Simulation summary

[MACE-MPA-0+D3(BJ) (machine-learned potential)] In4TeSe2S (P3m1): elastic tensor component C44 = 5.18 GPa, isotropic Poisson ratio (VRH) = 0.313
[DFT-PBE] cobalt aluminide (P213): V/N = 12.0 Å3/atom
[DFT-r2SCAN] Ru4Pt2NiAl7 (P4mm), at p = 12 GPa: a = 2.968 angstrom, c = 20.13 angstrom, ρ = 9.757 g/cm3, mean nearest-neighbour distance = 2.512 angstrom, minimum first-shell distance around Ru = 2.486 angstrom, longest Ru bond length in the first coordination shell = 2.968 angstrom
[DFT-PBE] A-type yttrium oxide (P-3m1): theoretical energy gap = 4.23 eV; vs expt.: Y2O3 (Ia-3): band gap 5.5 eV
[HSE06@PBE] HfZrGeSiO8 (I-4): theoretical minimum direct band gap = 6.284 eV
[PBEsol0] scandium niobate (I-4m2): theoretical minimum direct band gap = 4.447 eV; vs expt.: ScNbO4 (monoclinic wolframite-type, P2/c): band gap 4.8 eV (powder, UV-vis diffuse reflectance)
[WC] Pt3NiGe2Si2 (Pm), shear strain of +1.5% between the [010] and [100] directions: DOS near E_F (about ±0.2 eV) = 0.283 states/eV per atom
[MACE-MPA-0+D3(BJ) (machine-learned potential)] InGa3S4 (P3m1): V/N = 23.0 Å3/atom
[HSE06@PBE] aluminum tantalate (Cmmm), biaxial ε_∥ = +2%, (100) plane: theoretical minimum direct band gap = 3.865 eV
[DFT (LDA)] BiAlO3 (R3m): heat of formation = -2.48 eV/atom
[DFT-PBEsol] hexagonal sodium phosphide (P63/mmc): incompressibility = 26 GPa; vs expt.: bulk modulus 26.5 GPa (hexagonal Na3As-type, powder, 300 K, XRD pressure-volume data)
[DFT-r2SCAN] cesium bismuthide (P63/mmc): a = 8.840 angstrom, c = 6.497 angstrom, ρ = 4.590 g/cm3, mean nearest-neighbour distance = 3.960 angstrom; vs expt.: Cs3Bi (phase not stated): density 5 g/cm³ (X-ray density)